DFT results

crystal  symmetry  system  functional  result  expt.
Pb2SbI  R-3m, no. 166  -  DFT (PBEsol)  bulk modulus B 36 GPa  -
WTiSi3C5  P3m1  -  DFT (r2SCAN)  lattice constant a 3.129 Å; lattice parameter c 13.46 Å; density ρ 5.469 g/cm^3; mean nearest-neighbour (NN) spacing 1.922 Å  -
RbNa2As  Fm-3m, no. 225  -  revPBE0  calculated lowest direct band-gap energy E_dir 1.703 eV  -
CaRhNiSn2  I-4m2, no. 119  -  SOGGA  mean density of states in a window of roughly ±0.2 eV centred on E_F 0.671 states/eV per atom  -
LaSbO4  C2/c, no. 15  -  DFT (PBEsol)  electron effective mass m* 0.44 m0  -
L12 TiRh3  -  -3% [111] uniaxial strain  DFT (PBEsol)  mean atomic volume 13 Å3/atom  unstrained TiRh3 (Pm-3m): volume 13.96 Å³/atom (diffraction)
PtNi  R-3m, no. 166  biaxial ε_∥ = +1%, (11-20) plane  r2SCAN+rVV10  mean atomic volume 13 Å3/atom  -
ordered Ga0.75Al0.25N  P-43m, no. 215  -0.8% [001] uniaxial strain  hybrid DFT (HSE06)  calculated lowest direct band-gap energy E_dir 3.627 eV  Ga0.75Al0.25N (alloy, P63mc): band gap 3.95 eV (film, 106 nm, 300 K, spectroscopic ellipsometry)
LaYO2F2  P4mm  -  r2SCAN+D3(BJ)  mean atomic volume 15 Å3/atom  -
Ge5Si2C  P3m1, no. 156  +0.75% [11-20] uniaxial strain  SevenNet-0 (machine-learned potential)  lowest zone-center optical phonon frequency (negative if imaginary) 48.30 1/cm  -
Rb3CdH5  I4/mcm  -  DFT (r2SCAN)  density ρ 3.229 g/cm^3; mean nearest-neighbour (NN) spacing 2.320 Å; lattice constant a 7.959 Å; lattice parameter c 12.14 Å; average first-shell bond length around the Rb site 3.117 Å  -
Ni5Ag3  Cmmm, no. 65  -  DFT (r2SCAN)  lowest zone-center optical phonon frequency (negative if imaginary) 71.20 1/cm  -
Bi2Te3-type In2Te3  -  +4.5% [11-20] uniaxial strain  M06-SX  mean density of states in a window of roughly ±0.2 eV centred on E_F 0.163 states/eV per atom  -
ZrAu2Ga  Fm-3m  -  DFT (r2SCAN)  mean density of states in a window of roughly ±0.2 eV centred on E_F 0.328 states/eV per atom; polarization-averaged intraband plasma energy 5.645 eV; ρ_0λ averaged over transport directions 13.32 10⁻¹⁶ Ω m²  -
ordered CoGa0.5Al0.5  P4/mmm, no. 123  -  DFT (PBEsol)  elastic stiffness c13 158.9 GPa; elastic stiffness c33 278.5 GPa; elastic stiffness c44 140.2 GPa; Voigt-Reuss-Hill Poisson ratio ν_VRH 0.289; longitudinal wave velocity of the polycrystalline aggregate 6.466 km/s; speed of sound (shear waves, polycrystal) 3.522 km/s  -
Hf2CSb  P6_3/mmc, no. 194  -  BLYP  mean density of states in a window of roughly ±0.2 eV centred on E_F 0.509 states/eV per atom  -